Calculated properties

r²SCAN+rVV10 predicts that Fe3Al2Si3 in P-1 has a G of 135 GPa and an E of 326 GPa. As measured, it has a shear modulus of 102 GPa (polycrystal, 98% dense, ultrasonic sound velocities) and a Young's modulus of 249 GPa (polycrystal, 98% dense, ultrasonic sound velocities). r²SCAN gives ScHf<sub>2</sub>TiC<sub>4</sub> in R-3m, rhombohedral a net spin moment of 0.0 Bohr magnetons per atom. r²SCAN gives Hf5Bi2H4 in I4/mmm a formation enthalpy of -0.4 eV atom⁻¹. r²SCAN, with the LDA for the positron predicts that Al<sub>18</sub>AsN<sub>17</sub> in Fmm2, orthorhombic has a defect-free positron lifetime τ<sub>bulk</sub> of 154 ps. r²SCAN+rVV10 gives ZrSi<sub>2</sub> in P6<sub>2</sub>22, hexagonal a formation enthalpy of -0.5 eV atom⁻¹. Experiment gives ZrSi2 (orthorhombic, Cmcm) a formation enthalpy of -159.4 kJ/mol, or -0.5507 eV/atom (298 K). r²SCAN+U gives MoO(AsO<sub>4</sub>) in Cc, monoclinic a highest magnetic moment on any atom of 0.43 Bohr magnetons, a spontaneous magnetization of 0.00 T and an energy by which FM order is favored over the best competing order of -7 meV per magnetic atom. r²SCAN gives Sr<sub>6</sub>HfO<sub>8</sub>(111) surface in Fm-3m, cubic a surface energy per unit area of 1.2 J/m2. r²SCAN predicts that HfTa2O7 in Pnma has a formation enthalpy of -3.3 eV atom⁻¹. r²SCAN predicts that K<sub>2</sub>Au<sub>3</sub>Si<sub>4</sub>O<sub>8</sub> in P6/mmm, hexagonal has a formation enthalpy of -2.2 eV atom⁻¹. r²SCAN gives RhIr<sub>3</sub>Si<sub>2</sub>(100) surface in P-4m2, tetragonal a surface energy per unit area of 2.2 J/m2. PBEsol gives GeSiB<sub>5</sub>(100) surface in C2, monoclinic a surface energy per unit area of 2.2 J/m2. r²SCAN predicts that CdGe(SO<sub>4</sub>)<sub>2</sub> in C2/m, monoclinic has a G of 26 GPa and an E of 67 GPa. r²SCAN gives LiCo4O8 in F-43m a cell volume per atom of 10 Å³/atom. the study of a defect (r²SCAN, against HSE06's band edges) predicts that N on O's site in ZrSi2O6 in C2/c has a mid-gap defect formation energy in the most favourable chemical-potential limit of 1.80 eV. r²SCAN+D4 gives TiNbTe4 in Cmcm a net spin moment of 0.0 Bohr magnetons per atom. HSEsol gives Ca<sub>4</sub>Mg<sub>3</sub>Zn<sub>8</sub>Os(CO<sub>3</sub>)<sub>16</sub> in R-3, rhombohedral a net spin moment of 0.0 Bohr magnetons per atom.